rhombohedral barium titanium oxide (R3m, no. 160), -2.4% biaxial strain parallel to (0001)
functional: rigid-ion Morse (force field)
remark: doubtful
elastic strain energy: 18.67 meV per atom
mean biaxial stress (tension positive): -10.15 GPa

alpha-cesium chloride (Pm-3m, no. 221), +0.75% biaxial strain parallel to (001)
functional: DFT-PBEsol
low-frequency dielectric constant: 9
experiment: unstrained CsCl (Pm-3m): static permittivity = 7.2

tetragonal Al₂AsSb (P-4m2, no. 115), uniaxial [110] strain of +2%
functional: DFT-PBE
remark: without LO-TO splitting
top zone-centre optical mode: 346 cm⁻¹

FeSe (ferrous selenide), nanosheet
functional: DFT-r2SCAN
remark: doubtful
vacuum work function: 4.5 eV

tetragonal CrZrHfN₃ (I4mm, no. 107)
functional: DFT-PBE
net spin moment: 0.4 μB/atom

α-tantalum metal
functional: DFT-PBE
volume: 18 Å^3/atom
experiment: volume = 18.06 Å³/atom (diffraction)

monoclinic SnGeSiN₄ (Cm, no. 8)
functional: DFT-PBEsol
mh* (harmonic average over directions): 0.651 m_0

monoclinic Zn₇HgTe₈ (Pm, no. 6), +3% biaxial strain parallel to (010)
functional: DFT-r2SCAN
mh* (harmonic average over directions): 0.220 m_0
mean biaxial stress (tension positive): 2.624 GPa

PtNi5 (Pmmm), -2% uniaxial strain along [001]
functional: DFT-PBE
DOS near EF (about ±0.2 eV): 1.614 states/eV per atom
near-EF spin polarization: -75.04 %
maximum site-projected spin moment: 0.691 μ_B
elastic strain energy: 3.662 meV per atom
tension-positive uniaxial stress: -5.144 GPa

orthorhombic SiSn (Pmma, no. 51)
functional: GFN1-xTB (tight binding)
volume: 27 Å^3/atom

monoclinic Zn₂CdMgTe₄ (Cm, no. 8)
functional: SevenNet-0 (machine-learned potential)
wavenumber of the lowest-lying optical phonon at the Brillouin zone centre (negative if imaginary): 35.04 cm⁻¹

MgGeN2 (P3m1), +1.5% uniaxial strain along [0001]
functional: DFT (LDA)
volume: 12 Å^3/atom

rhombohedral FeCl₂ (iron(II) chloride) (R-3m, no. 166)
functional: rev-vdW-DF2
lattice parameter along the a axis: 3.471 Å
cell length c: 17.54 Å
density: 3.451 g/cc
average nearest-neighbor distance: 2.449 Å
shortest Fe nearest-neighbor distance: 2.449 Å
experiment: a = 3.603, c = 17.536 Å (diffraction), density = 3.16 g/cm³ (hexagonal, 298 K)

hexagonal Sn₃Ti₅ (P6₃/mcm, no. 193), +1.2% biaxial strain parallel to (0001)
functional: DFT-PBE
DOS near EF (about ±0.4 eV): 0.972 states/eV per atom
elastic strain energy: 4.192 meV per atom
mean biaxial stress (tension positive): 3.096 GPa

Cd4S2TeSe (P4mm)
functional: DFT (LDA)
formation energy: -0.4 eV/atom

zinc-blende SiGe, biaxially strained by +1.5% in the (001) plane, cell otherwise fixed
functional: DFT-PBEsol
remark: doubtful: the result may have an error that comes from the set-up or the analysis
effective mass of electrons: 0.28 m_0

monoclinic WZn₆TeN₈ (Pm, no. 6), uniaxial [001] strain of -1.2%
functional: DFT-PBEsol
lattice parameter along the a axis: 5.355 Å
lattice parameter b: 6.558 Å
cell length c: 5.582 Å
density: 6.910 g/cc
average nearest-neighbor distance: 1.954 Å
shortest N–X distance (X in the first shell): 1.870 Å

orthorhombic NiCo₄Si₁₀ (Immm, no. 71), biaxially strained by +1.6% in the (001) plane, cell otherwise fixed
functional: DFT-PBEsol
DOS near EF (about ±0.4 eV): 0.311 states/eV per atom
elastic strain energy: 8.045 meV per atom
mean biaxial stress (tension positive): 6.343 GPa

monoclinic Se (selenium) (C2/m, no. 12), at p = 4 GPa
functional: DFT-PBE
remark: doubtful: it includes the strain energy of another functional's geometry
enthalpy difference with respect to the P3221 structure: 79.00 meV per atom

Mg6ZnSn (P4/mmm), on the lattice of Mg6HgSn
functional: DFT-PBE
DOS near EF (about ±0.2 eV): 0.432 states/eV per atom

orthorhombic Ga₂In₂SeTe₃ (Fmm2, no. 42)
functional: LAK
volume: 33 Å^3/atom

trigonal MoHfN₂ (P-3m1, no. 164), -1% biaxial strain parallel to (0001)
functional: DFT (LDA)
volume: 10 Å^3/atom

hexagonal NbTaP₂ (P-6m2, no. 187)
functional: r2SCAN+rVV10
formation energy: -1.1 eV/atom

PdNi3Ag2Sn2 (Pm)
functional: revPBE
calculated bandgap: 0.0 eV

cubic NiSi₂ (nickel disilicide) (Fm-3m, no. 225)
functional: DFT-PBEsol
volume: 13 Å^3/atom
experiment: volume = 13.17 Å³/atom (diffraction)

hexagonal CuO (copper(II) oxide) (P6₃mc, no. 186)
functional: PET-MAD-S 1.6 (machine-learned potential)
modulus of rigidity (Hill average): 13.77 GPa
E_Hill: 40.15 GPa
stiffness matrix element C11: 162.0 GPa
stiffness matrix element C12: 141.3 GPa
stiffness matrix element C13: 154.1 GPa
stiffness matrix element C33: 259.4 GPa
experiment: CuO (C2/c): shear modulus = 47 GPa (polycrystal, measured elastic data extrapolated to full density), Young's modulus = 125 GPa (polycrystal, measured elastic data extrapolated to full density)

VO2 (Fm-3m), at 6 GPa
functional: MACE-MPA-0 (machine-learned potential)
wavenumber of the lowest-lying optical phonon at the Brillouin zone centre (negative if imaginary): 212.7 cm⁻¹

4H-silicon carbide, +1.2% biaxial strain parallel to (0001)
functional: PET-OMAD-S (machine-learned potential)
elastic strain energy: 5.214 meV per atom
mean biaxial stress (tension positive): 6.575 GPa

trigonal HgZnS₂ (P3m1, no. 156)
functional: Stillinger-Weber (force field)
modulus of rigidity (Hill average): 28.09 GPa
E_Hill: 76.06 GPa
stiffness matrix element C11: 130.3 GPa
stiffness matrix element C12: 67.36 GPa
stiffness matrix element C13: 63.91 GPa
stiffness matrix element C33: 130.1 GPa

monoclinic CuCoHf₄ (C2/m, no. 12)
functional: DFT-PBE
net spin moment: 0.1 μB/atom

trigonal BiSbCl₃I₃ (P3, no. 143)
functional: MACE-MPA-0+D3(BJ) (machine-learned potential)
remark: without LO-TO splitting
top zone-centre optical mode: 231 cm⁻¹

YBCO (YBa2Cu3O7)
functional: DFT-r2SCAN
volume: 13 Å^3/atom
experiment: volume = 13.33 Å³/atom (diffraction)